{"formula": "SrCuPF", "sg": "P4/mmm", "xc": "r2SCAN+rVV10", "magnetic moment per atom [Bohr magnetons per atom]": 0.00}
{"formula": "TiMoC2", "sg": "I41/amd", "case": "(100) slab", "xc": "r2SCAN", "workfunction [eV]": 3.89}
{"formula": "Sc2InP", "sg": "P63/mmc", "xc": "r2SCAN", "crystal density [g/cm3]": 4.43, "energy above the convex hull of competing phases [meV per atom]": 62, "cohesive energy per atom [eV atom⁻¹]": 4.52, "density of states at the Fermi level [per eV per atom]": 0.63}
{"formula": "VCoSi", "sg": "F-43m", "case": "carriers: holes", "xc": "full matrix elements in PBEsol, on HSE06's bands", "hole mobility calculated with full matrix elements [cm2/V·s]": 58}
{"formula": "CuAlGeSiAs4", "sg": "I-4", "case": "pH: 7", "xc": "a Pourbaix diagram (r2SCAN, with tabulated energies of ions and oxides)", "Pourbaix decomposition energy at pH 7 and 1.23 V [eV atom⁻¹]": 5.36, "atomic fraction lost to dissolution or gas evolution at pH 7 and 1.23 V (excluding O and H) [%]": 62, "V(O-containing solid products)/V(parent) at pH 7, E = 1.23 V": 0.8}
{"formula": "Au3TaTe4", "sg": "P-43m", "case": "temperature: 300", "xc": "Boltzmann equation in r2SCAN+rVV10", "average κ_L at 300 K (BTE, r2SCAN) [W/m·K]": 1.84, "minimum principal component of κ_ph(300 K) from the BTE at the r²SCAN level [W/m·K]": 1.84, "anisotropy factor κ_lat(max)/κ_lat(min) at T = 300 K from the BTE with the r2SCAN meta-GGA": 1.00, "r2SCAN BTE mode-averaged phonon linewidth normalized by frequency at 300 K [%]": 3.06, "fraction of the phonon thermal conductivity carried by interband tunneling at 300 K (r2SCAN BTE) [%]": 2.66}
{"formula": "ordered Mg0.25Cd0.75", "sg": "Pm-3m", "xc": "r2SCAN", "volume per atom [Å³ per atom]": 21.2, "experiment": "Mg0.25Cd0.75 (P63/mmc): volume = 21.22 Å³/atom (diffraction)"}
{"formula": "Ca3CdO4", "sg": "R-3m", "xc": "r2SCAN", "B_0 [GPa]": 124}
{"formula": "low-temperature LaIr2Si2", "case": "(105) slab", "xc": "r2SCAN", "workfunction [eV]": 3.49}
{"formula": "BaLaZrTiN4", "sg": "P4mm", "xc": "r2SCAN+rVV10", "heat of formation [eV atom⁻¹]": -1.60}
{"formula": "Hf3CoRh2Bi3", "sg": "Imm2", "xc": "r2SCAN", "B_0 [GPa]": 137}
{"formula": "Ti4WN5", "sg": "I4/m", "xc": "r2SCAN", "volume per atom [Å³ per atom]": 9.6}
{"formula": "Pd3S2", "sg": "R32", "xc": "r2SCAN", "magnetic moment per atom [Bohr magnetons per atom]": 0.00}
{"formula": "Hf3MoAl2", "sg": "P-3m1", "case": "(01-12) surface", "xc": "r2SCAN", "workfunction [eV]": 4.44}
{"formula": "KBiTa4O4F16", "sg": "Pnn2", "xc": "r2SCANh", "heat of formation [eV atom⁻¹]": -3.28}
{"formula": "PtSe", "sg": "Pm-3m", "xc": "r2SCAN", "heat of formation [eV atom⁻¹]": -0.24}